DFT results

| compound | space group | case | method | remark | result | experiment |
|---|---|---|---|---|---|---|
| Pd5AlI2 | - | Te substituting for I in a sheet, 1 in 8 | r2SCAN meta-GGA | doubtful | density of states N(E) averaged over approximately EF ± 0.4 eV 0.404 states/eV per atom | - |
| Cd | - | (001) thin film, roughly 11 Å in thickness, outermost Cd sites occupied by Ag | DFT (PBE) | - | calculated VBM–CBM gap 0.00 eV | - |
| GeI2LaY | R3m | ultrathin sheet, 3L | DFT-LDA | doubtful | WF 5.05 eV | - |
| Cd5Si6TiY3 | P31m | - | DFT (PBEsol) | - | V/N 21.5 Å³/atom | - |
| AlCSiTa | R3m | (11-20) surface, slab thickness = 7.6 Å | AM05 | - | WF 3.85 eV | - |
| NbS3TeW | P3m1 | neutral V_Te, 24-atom supercell, +0.8% in-plane biaxial strain, (0001)-oriented in the ordered crystal's frame, pure-element reservoirs | DFT-LDA | doubtful: it includes the strain energy of another functional's geometry | formation energy E_f 2.40 eV | - |
| C49 Si2Zr | - | (001) surface, slab thickness = 3.7 Å | DFT (PBE) | - | density of states N(E) averaged over approximately EF ± 0.2 eV 0.560 states/eV per atom | - |
| AlGa2P2Sb | P3m1 | (11-20) surface, slab thickness = 8.0 Å | PET-OMat-S (machine-learned potential) | - | surface energy 0.53 J/m2 | - |
| HfZr2Ti3N6 | P1 | neutral Ti vacancy (site 1 of 3), 36-atom cell, from the pure elements | SevenNet-0 (machine-learned potential) | - | formation energy E_f 3.31 eV | - |
| Ge6STe5 | - | ultrathin sheet | DFT-LDA | - | ΔHf 0.04 eV/atom | - |
| CdP8Zn3 | C222 | - | DFT (PBEsol) | - | density 4.072 g/cm^3; average nearest-neighbor distance ⟨dNN⟩ 2.284 angstrom; lattice parameter along the a axis 10.22 angstrom; b-axis length 10.53 angstrom; lattice parameter c 4.217 angstrom; average distance d_avg from Cd to the 4 nearest atoms 2.586 angstrom | - |
| O2Ru | P4_2/mnm | (100) surface, slab thickness = 6.7 Å | DFT (PBEsol) | - | average nearest-neighbor distance ⟨dNN⟩ 1.907 angstrom; film thickness t from the outermost nuclear positions 6.366 angstrom; closest atom–atom distance 1.893 angstrom | - |
| HfSe4Ta | C2/m | - | PBE+D3(BJ) | - | V/N 22.4 Å³/atom | - |
| SSe2TeZn4 | I-42m | - | DFT-LDA | - | ΔHf -0.64 eV/atom | - |
| CdS3Zn2 | I-4m2 | (100) surface, slab thickness = 7.9 Å | DFT (PBE) | - | ionization potential 5.97 eV | - |
| AsKMg | P6_3mc | (11-20) surface, slab thickness = 4.5 Å | HSE06@PBE | - | conduction band minimum below the vacuum level 1.83 eV | - |
| CoCuSi4 | R-3m | Fe_Co, sublattice concentration 1/4 | DFT (PBEsol) | - | energy of substitution 0.07 eV | - |
| SSeW | P-3m1 | ultrathin sheet, 1-layer | HSE06@PBE | - | calculated VBM–CBM gap 2.37 eV | SSeW (P3m1): optical gap = 1.9 eV (film, 1 layer, 0 K, photoluminescence) |
| GeSeSnTe | Pmn2_1 | - | WC | doubtful: it includes the strain energy of another functional's geometry | ΔHf -0.21 eV/atom | - |
| tetragonal O2Zr | - | (100) surface, slab thickness = 5.4 Å | optB88-vdW | - | conduction band minimum below the vacuum level 2.68 eV | O2Zr (phase not stated): electron affinity = 2.4 eV |
| rhombohedral LiNbO3 | R3c | - | HSE06@PBE | - | calculated direct gap Eg,dir 5.483 eV | smallest direct gap = 3.9 eV (single crystal, 298 K, direct transition) |
| PbGe7 | Pmm2 | neutral Li interstitial, 32-atom cell | DFT (PBEsol) | - | density of states N(E) averaged over approximately EF ± 0.4 eV 0.151 states/eV per atom | - |
| B20 NiSi | P213 | - | DFT (PBE) | - | density of states N(E) averaged over approximately EF ± 0.4 eV 0.359 states/eV per atom | - |
| Ge2Si3 | C2/m | (001) surface, 5.3 Å slab, dangling bonds saturated with H | HSE06@PBE | - | calculated direct gap Eg,dir 2.948 eV | - |